SnSi3 [R-3m, No. 166] was studied in DFT (PBEsol), where its bulk modulus equals 75 GPa.
RhIrAl2 [P4/mmm] was studied in PET-OMat-S (machine-learned potential), where its bulk modulus equals 209 GPa.
Within DFT (PBEsol), Ba2Ag2PSb [P-6m2, No. 187] is found to have a bulk modulus of 51 GPa.
Within r2SCAN meta-GGA, rubidium tin triiodide [Pm-3m, No. 221] is found to have a bulk modulus of 17 GPa.
Within MACE-MPA-0 (machine-learned potential), TaNbO4 [P-421m, No. 113] is found to have a bulk modulus of 249 GPa.
Ba3ZrTi2O9 [P-3m1] was studied in r2SCAN meta-GGA, where its bulk modulus equals 174 GPa.
Within r2SCAN meta-GGA, ZrIn3N4 [Pm-3m, No. 221] is found to have a bulk modulus of 185 GPa.
Within DFT (PBEsol), delta-WN [P-6m2] is found to have a bulk modulus of 407 GPa. In experiments on it, the bulk modulus is 383 GPa.
Within PET-OMat-S+D3(BJ) (machine-learned potential), MgAlSe2I [P2/m] is found to have a bulk modulus of 36 GPa.
Within DFT (PBEsol), SnPb [Fm-3m, No. 225] is found to have a bulk modulus of 49 GPa.
Within MACE-MPA-0 (machine-learned potential), Mn7Co [Cmmm, No. 65] is found to have a bulk modulus of 88 GPa.
Within GFN1-xTB (tight binding), AlB3N2P2 [R3m, No. 160] is found to have a bulk modulus of 173 GPa.
Sn2SeTe [R-3m, No. 166] (on the lattice of Pb2SeTe) was studied in PET-OMat-S (machine-learned potential), where its bulk modulus equals 31 GPa.
Within PET-OMat-S (machine-learned potential), Fe5B2Sn [I4/mcm, No. 140] is found to have a bulk modulus of 151 GPa.
cuprite red copper oxide was studied in DFT (PBEsol), where its bulk modulus equals 130 GPa. Experiment gives it a bulk modulus of 111.96 GPa (Cu2O type, adiabatic, Hill average from single-crystal elastic constants, ultrasonic pulse).
Within r2SCAN+rVV10, YScInN3 [P3m1, No. 156] is found to have a bulk modulus of 190 GPa.
Within MACE-MPA-0 (machine-learned potential), Lu2GaAlO6 [Cm, No. 8] is found to have a bulk modulus of 139 GPa.
Na6Te5O [P31m] was studied in MACE-MPA-0 (machine-learned potential), where its bulk modulus equals 20 GPa.
Within PET-OMat-S (machine-learned potential), In2Ga3TiSb6 [Pmm2] is found to have a bulk modulus of 41 GPa.
Fe2NF2Cl [Pmmm] was studied in SevenNet-0 (machine-learned potential) (remark: not the ground state), where its bulk modulus equals 68 GPa.
Na2TaNbO6 [Fm-3m, No. 225] was studied in DFT (PBE), where its bulk modulus equals 188 GPa.
Ca3TaO4 [Pm-3m] (on the lattice of Ca3VO4) was studied in DFT (PBEsol) (remark: doubtful: differences from other cells or methods may come from unequal k-meshes, smearings or other settings), where its bulk modulus equals 146 GPa.
CaAl2HfO6 [P4/mmm, No. 123] was studied in MACE-MPA-0 (machine-learned potential), where its bulk modulus equals 190 GPa.
Ga2CO [P-6m2, No. 187] was studied in MACE-MPA-0 (machine-learned potential), where its bulk modulus equals 163 GPa.
Within DFT (PBE), Na6SbBi [P-6m2, No. 187] is found to have a bulk modulus of 17 GPa.
PbGa2H2 [P-3m1, No. 164] was studied in DFT (PBEsol), where its bulk modulus equals 53 GPa.
Within DFT-LDA, 3R-tantalum disulphide [R3m, No. 160] is found to have a bulk modulus of 66 GPa.
CsKTeCl6 [F-43m, No. 216] was studied in PET-MAD-S 1.6 (machine-learned potential), where its bulk modulus equals 13 GPa.
NbN [Fm-3m] (at 9 GPa) was studied in PET-OMAD-S (machine-learned potential), where its bulk modulus equals 355 GPa. In experiments on NbN (Fm-3m) at ambient pressure, the bulk modulus is 348 GPa.
Na2SnMoO6 [R-3, No. 148] was studied in DFT (PBEsol), where its bulk modulus equals 139 GPa.
CaZnAsI [R3m, No. 160] was studied in PET-MAD-S 1.6+D3(BJ) (machine-learned potential) (remark: doubtful: it relaxed to a cell whose proportions differ from the given one's by over 8%), where its bulk modulus equals 29 GPa.
Ag2CuSn [P21/m, No. 11] was studied in PET-OMAD-S (machine-learned potential), where its bulk modulus equals 100 GPa.